DFT results

When the half-Heusler LiGaSn(211) surface is calculated with r2SCAN, the surface energy is 0.70 J/m².
When trigonal Al1 Ho1 O6 Te1 in P312 is calculated with r²SCAN+rVV10, the bulk modulus is 175 GPa.
We ran r2SCAN on tetragonal Au2 Cr3 Ir2 in I4/mmm and found that its net magnetic moment is 0.00 μB per atom.
We ran r²SCAN+U on cubic Ni1 O2 in Fd-3m and found that its volume is 10.0 Å³ per atom.
We ran r²SCAN+rVV10 on triclinic Nb3 O22 S4 V1 in P-1 and found that its formation energy is -2.01 eV per atom.
When orthorhombic Ac1 Si1 in Cmcm is calculated with r²SCAN+rVV10, the formation energy is -0.65 eV per atom.
When monoclinic Li28 N32 Zr17 in Cm is calculated with r2SCAN, the formation energy is -1.35 eV per atom.
When tetragonal As2 Cd1 Mg2 in P-4m2 (spin polarization neglected) is calculated with r2SCAN, the formation energy is -0.57 eV per atom.
When monoclinic O3 Sb1 Sr1 in P21/c is calculated with HSE06, the theoretical band gap is 2.08 eV.
We ran r2SCAN on tetragonal Ba6 In2 O9 in I4/m and found that its density-of-states mass of the electrons is 0.42 mₑ, its density-of-states mass of the holes is 4.24 mₑ, its electrons' least distance to the next band, among the states near their edge is 1.14 eV, its electron mass in the lightest direction is 0.41 mₑ, its electron mass in the heaviest direction is 0.44 mₑ and its distance from the electrons' edge to the other spin's is 0.00 eV.
We ran r²SCAN+rVV10 on the monoclinic Cd1 Na2 Se4 Ti1(010) surface in Pc and found that its surface energy is 0.29 J/m².
When KLa2Au4 in I4/mmm is calculated with PBEsol, the density is 9.96 g/cm³, the energy above competing phases is 78 meV/atom and the states at Fermi level is 0.46 per eV per atom.
When cubic Cd2 O7 V2 in Fd-3m is calculated with r²SCAN+U, the net magnetic moment is 0.00 μB per atom.
When monoclinic O12 V5 in C2 is calculated with r²SCAN+U, the shear modulus is 55 GPa and the Young's modulus is 143 GPa.
We ran r2SCAN on monoclinic B2 Nb1 O6 Rb1 in Pc and found that its volume is 13.9 Å³ per atom. As measured, B2 Nb1 O6 Rb1 (Pc) has a volume of 13.71 Å³/atom (diffraction).
We ran HSEsol on rhombohedral Ba4SrH4(CN2)3 in R-3m and found that its theoretical least direct gap is 4.17 eV, its theoretical band gap with spin-orbit coupling is 3.83 eV, its density is 3.65 g/cm³ and its energy above competing phases is 30 meV/atom.
We ran r2SCAN on PrPt2 in Fd-3m (remark: 4f moments left out) and found that its net magnetic moment is 0.00 μB per atom.
When triclinic Cl10 Dy6 Pt1 in P-1 is calculated with HSE06 (remark: 4f levels left out), the theoretical least direct gap is 1.25 eV and the theoretical band gap with spin-orbit coupling is 1.05 eV.
When Gd2LuMg2Si3O11N in I-4 is calculated with HSE06, the theoretical least direct gap is 3.80 eV and the theoretical band gap with spin-orbit coupling is 3.79 eV.
We ran r2SCAN on the monoclinic Hf1 O4 Th1(11-1) surface in P2/c (against: InP) and found that its semilocal ionisation energy is 6.93 eV and its semilocal electron affinity is 1.92 eV.
When triclinic F6 K1 Na1 Rb1 Tl1 in P-1 is calculated with HSEsol, the net magnetic moment is 0.00 μB per atom.
When tetragonal Si1 Ta1 Te1 in P4/nmm is calculated with r2SCAN, the formation energy is -0.42 eV per atom.
We ran r2SCAN on Ti2TaC3 in Cmmm and found that its formation energy is -0.95 eV per atom.
When the monoclinic Ga1 Sb3 Sr3(100) surface in P21/c is calculated with the study of adsorption in HSE06+D4 (starting from r²SCAN+rVV10's structures), the adsorption energy of O by HSE06+D4 is -0.22 eV, the adsorption energy of S by HSE06+D4 is -1.38 eV and the adsorption energy of O less that of S by HSE06+D4 is 1.16 eV.
When Hf2N2Te in Immm is calculated with r2SCAN, the net magnetic moment is 0.00 μB per atom.
When triclinic Ba7 Cs1 Ir12 O38 in P1 is calculated with r2SCAN, the density is 7.81 g/cm³, the energy above competing phases is 15 meV/atom, the cohesive energy is 5.09 eV/atom and the states at Fermi level is 0.30 per eV per atom.
We ran PBEsol on orthorhombic Cr1 Cs1 Mn1 N4 Sr1 in Pbcm and found that its net magnetic moment is 0.00 μB per atom.
We ran HSE06 on BaTa2O6 in Fm-3m and found that its theoretical band gap is 3.43 eV. In the lab, BaTa2O6 (orthorhombic) shows a band gap of 4.1 eV.
When orthorhombic Cu1 Y1 in Cmcm is calculated with r2SCAN, the formation energy is -0.23 eV per atom. Measurements on Cu1 Y1 (Pm-3m) find a formation enthalpy of -39 kJ/mol.
We ran r2SCAN on Pd5Pb3 in P2/c and found that its shear modulus is 24 GPa and its Young's modulus is 67 GPa.
We ran r2SCAN on hexagonal Fe9 Ga1 Ge2 in P63/mmc and found that its density is 8.11 g/cm³, its energy above competing phases is 36 meV/atom, its cohesive energy is 4.44 eV/atom and its states at Fermi level is 0.50 per eV per atom.
We ran r2SCAN on the (0001) surface of Cs11Be3Ge4F13 in R3 (remark: may be polar) and found that its surface energy is 0.18 J/m².